Within rVV10, TiPt2Se4Te2 (P-3m1) (-2% uniaxial strain along [11-20]) is found to have a volume per atom of 23.8 Å^3/atom.
Within HSE12s+SOC, cubic Ti<sub>3</sub>Sn (Pm-3n) is found to have a computed band gap E<sub>g</sub> of 0.00 eV.
Within r2SCAN meta-GGA, rhombohedral Ir<sub>4</sub>Sb<sub>4</sub>Se<sub>3</sub>S (R3) (remark: without LO-TO splitting) is found to have a highest-frequency Γ mode without LO–TO splitting of 328 1/cm.
tetragonal CaLa<sub>2</sub>Zn (P4/mmm) was studied in DFT-LDA, where its D(E) averaged from about 0.2 eV below to about 0.2 eV above E<sub>F</sub> equals 1.054 states/eV per atom.
tetragonal V<sub>4</sub>MoAl (P4/mmm) (at p = 4 GPa) was studied in PBEsol+SOC, where its D(E) averaged from about 0.2 eV below to about 0.2 eV above E<sub>F</sub> equals 0.802 states/eV per atom.
Within GGA-PBEsol, trigonal In<sub>2</sub>GaAs<sub>2</sub>Sb (P-3m1) (+1.12% shear deformation between [0001] and [1-100]) is found to have a D(E) averaged from about 0.2 eV below to about 0.2 eV above E<sub>F</sub> of 0.472 states/eV per atom, a strain energy per atom of 0.268 meV/atom and a shear stress of 0.381 GPa.
Within r²SCAN+D3(BJ), tetragonal Bi<sub>3</sub>S<sub>3</sub>O<sub>2</sub> (I4/mmm) (+1.5% uniaxial strain parallel to [100]) is found to have a volume per atom of 20.6 Å^3/atom. Measurements on unstrained Bi3S3O2 (I4/mmm) find a volume of 20.31 Å³/atom (diffraction).
Within GGA-PBEsol, hexagonal CuAuAl<sub>2</sub>O<sub>4</sub> (P-6m2) (superlattice with 1/1 periodicity) is found to have an enthalpy of formation of -2.07 eV atom⁻¹.
Within HSE06 hybrid DFT, rhombohedral Mg<sub>3</sub>Zn<sub>2</sub>Se<sub>2</sub>Te<sub>3</sub> (R3m) ((10-10) plane strained biaxially by +1%) is found to have a computed minimum direct band gap of 1.792 eV.
monoclinic GaAlB<sub>2</sub>As<sub>4</sub> (Cm) was studied in AFQMC, where its E<sub>coh</sub> per atom equals 3.981 eV atom⁻¹.
Within PET-OMat-S (machine-learned potential), orthorhombic Ba<sub>2</sub>P (Pnnm) is found to have a minimum optical phonon frequency ω<sub>min</sub> at the Γ point (imaginary modes negative) of 44.13 1/cm.
cubic Sc<sub>4</sub>As<sub>3</sub>Se (Pm-3m) was studied in GGA-PBEsol, where its bulk modulus B<sub>0</sub> equals 94 GPa.
Within r²SCAN+SOC, SrCa2Zn3 (P4/mmm) is found to have a D(E) averaged from about 0.2 eV below to about 0.2 eV above E<sub>F</sub> of 0.675 states/eV per atom.
orthorhombic TiAg (Pmma) (+2.4% (010) biaxial strain, out-of-plane dimension fixed) was studied in HSE06 hybrid DFT (remark: doubtful), where its strain energy per atom equals 15.38 meV/atom.
tetragonal LiYS<sub>2</sub> (I4<sub>1</sub>/amd) ((001) plane strained biaxially by -0.8%) was studied in GGA-PBEsol, where its strain energy per atom equals 1.453 meV/atom and its mean in-plane stress σ<sub>∥</sub> (positive = tensile) equals -1.497 GPa.
cubic Y<sub>3</sub>FeSb (Pm-3m) was studied in optB88-vdW, where its minimum optical phonon frequency ω<sub>min</sub> at the Γ point (imaginary modes negative) equals 64.00 1/cm.
orthorhombic SnSi<sub>3</sub>C<sub>2</sub>Ge<sub>2</sub> (Pmm2) was studied in SOGGA, where its D(E) averaged from about 0.2 eV below to about 0.2 eV above E<sub>F</sub> equals 0.286 states/eV per atom.
monoclinic Cd<sub>4</sub>Zn<sub>2</sub>SeS<sub>3</sub>Te<sub>2</sub> (C2) was studied in GGA-PBEsol (remark: without LO-TO splitting), where its highest-frequency Γ mode without LO–TO splitting equals 286 1/cm.
tetragonal In<sub>2</sub>SeI<sub>4</sub> (I4/mmm) was studied in LAK, where its enthalpy of formation equals -0.49 eV atom⁻¹.
hexagonal Sc<sub>3</sub>Co (P6<sub>3</sub>/mmc) (in the unit cell of Sc<sub>3</sub>Sn) was studied in MVS, where its net magnetization equals 0.04 μB per atom.
orthorhombic AcAg<sub>2</sub>BS<sub>4</sub> (I222) was studied in r2SCAN meta-GGA, where its volume per atom equals 20.2 Å^3/atom.
Within r2SCAN meta-GGA, orthorhombic CrAl<sub>2</sub>Ga<sub>2</sub> (Fmmm) (remark: doubtful: the cell and its end members may not have kept one structure) is found to have a mixing energy relative to CrGa<sub>4</sub> and CrAl<sub>4</sub> in the Im-3m structure of -11.95 meV/atom.
MgLiCuSnSe4 (I-4) was studied in MS1, where its enthalpy of formation equals -0.77 eV atom⁻¹.
Within HSE12s, orthorhombic ordered Ba<sub>0.5</sub>Ca<sub>0.5</sub>Se<sub>3</sub> (Amm2) is found to have a harmonic average of the effective mass of holes over crystal directions of 0.497 m₀.
Within GGA-PBEsol, orthorhombic Nd<sub>2</sub>PtCu (Amm2) is found to have a volume per atom of 22.3 Å^3/atom.
ZrTaSnS6 (P3m1) was studied in r²SCAN+D3(BJ), where its minimum optical phonon frequency ω<sub>min</sub> at the Γ point (imaginary modes negative) equals 23.13 1/cm.
Within MGGAC, MgHg2Zn2Te5 (R3m) is found to have a harmonic average of the effective mass of holes over crystal directions of 0.286 m₀.
rhombohedral CdSbSe<sub>3</sub> (R-3) was studied in r²SCAN+D3(BJ), where its m<sub>e</sub>* equals 0.15 m₀.
TiTaPdAl3 (Amm2) was studied in r2SCAN meta-GGA, where its EPC constant λ equals 0.319 and its electronic mean free path ℓ at room temperature equals 8.939 nm.
trigonal Hf<sub>2</sub>TiSe<sub>4</sub>Te<sub>2</sub> (P3m1) (+4.5% shear deformation between [11-20] and [0001]) was studied in rVV10, where its minimum optical phonon frequency ω<sub>min</sub> at the Γ point (imaginary modes negative) equals 13.35 1/cm.
monoclinic Li<sub>3</sub>Tl<sub>2</sub>Br<sub>5</sub> (C2/m) ((001) plane strained biaxially by +1%) was studied in DD-r²SCANH+SOC, where its computed band gap E<sub>g</sub> equals 4.76 eV.
orthorhombic HfTaV (Imma) was studied in HSE06 hybrid DFT, where its D(E) averaged from about 0.2 eV below to about 0.2 eV above E<sub>F</sub> equals 1.548 states/eV per atom.